DFT results

With revPBE, we obtain for L10 PtZn (biaxially strained by +1% in the (001) plane) a calculated E_gap of 0.00 eV.
Calculations on FeAu7 [Im-3m] with revPBE yield a formation energy from the elements of 0.12 eV atom⁻¹.
With revPBE, we obtain for RuNiGa2 [P4/mmm] a softest optical mode frequency at q = 0 (negative if unstable) of 116.0 cm⁻¹.
As measured, NiO (Fm-3m) has a volume of 9.11 Å³/atom (diffraction). Calculations on zinc-blende nickelous oxide with AM05 yield a cell volume per atom of 10.7 A^3/atom.